{"formula": "ordered AlP0.25Sb0.75", "sg": "P-4m2", "case": "+1.5% [001]/[110] shear strain", "xc": "optB88-vdW", "calculated energy gap [eV]": 0.91}
{"formula": "TaNbO5", "sg": "Pm", "case": "under 1.5 GPa", "xc": "HSE06@PBE", "calculated energy gap [eV]": 3.68}
{"formula": "KSnAsCl2", "sg": "P-6m2", "xc": "r2SCAN meta-GGA", "calculated energy gap [eV]": 0.00}
{"formula": "LaNbO4", "sg": "P-4m2", "xc": "WC", "calculated energy gap [eV]": 1.36, "lab value": "LaNbO4 (monoclinic fergusonite, C2/c): band gap 4.35 eV (powder, UV-vis diffuse reflectance)"}
{"formula": "Si4GeC3", "sg": "P-43m", "case": "biaxially strained by -3% in the (001) plane", "xc": "DFT (PBEsol)", "calculated energy gap [eV]": 0.00}
{"formula": "PbSi3", "sg": "C2/m", "xc": "SCAN", "calculated energy gap [eV]": 0.00}
{"formula": "3R-MoSSe", "xc": "r2SCAN meta-GGA", "calculated energy gap [eV]": 0.77, "lab value": "MoSSe (P3m1): optical gap 1.68 eV (film, 1 layer, photoluminescence)"}
{"formula": "SnCu", "sg": "P4/nmm", "xc": "LDA (VWN)", "calculated energy gap [eV]": 0.00}
{"formula": "double perovskite Ba2ScNbO6", "sg": "Fm-3m", "xc": "HSEsol", "calculated energy gap [eV]": 4.22}
{"formula": "Y2NBr3", "sg": "Ibam", "case": "under 3 GPa", "xc": "HSE06@PBE", "calculated energy gap [eV]": 4.21}
{"formula": "Ge4Si3", "sg": "R3m", "case": "ε_biax = -3.6% in the (0001) plane, all other strains zero", "xc": "BLYP", "calculated energy gap [eV]": 0.27}
{"formula": "C", "sg": "R-3", "xc": "DFT (PBE)", "calculated energy gap [eV]": 3.37, "lab value": "C (diamond): band gap 5.5 eV (indirect, CVD diamond, EELS)"}